Calculated properties

compound & symmetry & expt. & method & energy of formation [eV per atom] \\
\hline
L21-Ni$_{2}$TiAl & - & - & optB86b-vdW & -0.6 \\
BaV2O5(SeO3) & Pnma & - & DFT-PBEsol & -2.2 \\
RbPSe$_{6}$ & Pca2$_{1}$ & - & DFT-HSE06 & -0.4 \\
CuNb3O8 & P21/c & - & BLYP & -2.5 \\
HfPtSn & F$\bar{4}$3m & - & DFT-PBEsol & -1.0 \\
MnIrSn & F-43m & - & r2SCAN, corrected for spin-orbit coupling & -0.3 \\
full-Heusler Co$_{2}$TiGa & - & formation enthalpy -217 kJ/mol, or -0.562 eV per atom (give or take 0.027, at 298 K, by direct synthesis calorimetry) & AM05 & -0.6 \\
Y2Fe14B & P42/mnm & - & r2SCAN+D3 & -0.1 \\
rock salt ThS & - & formation enthalpy -418.7 kJ/mol (face-centred cubic) & PBE0 & -2.0 \\
MnP-type CrAs & - & - & vdW-DF2 & -0.1 \\
orthorhombic Cu$_{2}$CdGeS$_{4}$ & - & - & BLYP & -0.4 \\
B2 CsAu & - & - & vdW-DF3-opt2 & -0.4 \\
FeB-type YNi & Pnma & - & revTPSS & -0.4 \\
ZnBi₂B₂O₇ & Pba2, No. 32 & - & r2SCAN+rVV10, corrected for spin-orbit coupling & -1.9 \\
A15 Ti$_{3}$Ir & - & - & DFT-PBEsol & -0.6 \\
zinc blende AlAs & F$\bar{4}$3m & formation enthalpy -27.8 kcal/mol (298 K) & vdW-DF-cx & -0.5 \\
DyCuGe & P6$_{3}$mc & - & MS2 & -0.7 \\
WMnO₄ & P2/c, No. 13 & formation enthalpy -1305 kJ/mol, or -2.254 eV/atom (monoclinic, 298 K) & DFT-PBEsol & -2.0 \\
pyrite-type SiP$_{2}$ & Pa$\bar{3}$ & - & DFT-r2SCAN & -0.1 \\
Bi$_{3}$O$_{4}$Cl & C2/c & - & HSE06, corrected for spin-orbit coupling & -1.0 \\
BaTiSi$_{3}$O$_{9}$ & P$\bar{6}$c2 & - & r2SCAN0 & -3.3 \\
rock salt SnTe & Fm$\bar{3}$m & formation enthalpy -61.2 kJ/mol, or -0.317 eV/atom (NaCl structure (B1), 298 K) & DFT-r2SCAN & -0.3 \\
SrHI$_{3}$O$_{9}$ & P2$_{1}$/c & - & revPBE+D3 & -0.8 \\
In$_{4}$Te$_{3}$ & Pnnm & formation enthalpy -235.5 kJ/mol (powder, 298.15 K, bomb calorimetry of the reaction with Te to InTe) & BEEF-vdW & -0.3 \\
TiAu$_{2}$ & I4/mmm & - & vdW-DF2 & -0.4 \\
pyrite-type OsTe$_{2}$ & - & - & r2SCAN, corrected for spin-orbit coupling & -0.1 \\
ε-CoSi & - & formation enthalpy -95.9 kJ/mol (298 K) & HSEsol & -0.4 \\
hexagonal HfB$_{2}$ & - & formation enthalpy -336.1 kJ/mol (298 K) & HSE06, corrected for spin-orbit coupling & -1.1 \\
antifluorite K2O & Fm-3m & formation enthalpy -363 kJ/mol, or -1.25 eV/atom (cubic) & DFT-PBE & -1.0 \\
FeB-type YPt & - & formation enthalpy -208 kJ/mol (powder, direct synthesis calorimetry at 1473 K) & DFT-HSE06 & -1.4 \\
Hf$_{2}$InC MAX phase & P6$_{3}$/mmc & - & MS2 & -0.7 \\
malayaite (CaSnSiO$_{5}$) & - & - & vdW-DF3-opt2 & -2.7 \\